Calculated properties

crystal  symmetry  method  remark  top zone-centre optical mode [1/cm]  experiment
InI  Cmcm  r²SCAN+rVV10  without LO-TO splitting  89  -
HfCuTlSe$_{3}$  Cmcm  r²SCAN+rVV10  without LO-TO splitting  216  -
Ti$_{2}$La$_{2}$O$_{7}$  P2$_{1}$  DFT-r2SCAN  without LO-TO splitting  795  -
beta-CdC$_{2}$O$_{4}$  -  r²SCAN+D4  without LO-TO splitting  1630  -
WO$_{7}$Se$_{2}$  P1  r²SCAN+rVV10  without LO-TO splitting  967  -
ordered K$_{0.5}$Na$_{0.5}$VO$_{3}$  R-3  DFT-r2SCAN  without LO-TO splitting  868  -
ZnSO$_{4}$  Pnma  DFT-r2SCAN  without LO-TO splitting  1213  -
Sr2Nb2O7  P21  DFT-r2SCAN  without LO-TO splitting  870  Sr2Nb2O7 (Cmc21): highest zone-centre phonon = 864.9 cm⁻¹ (300 K, Raman scattering)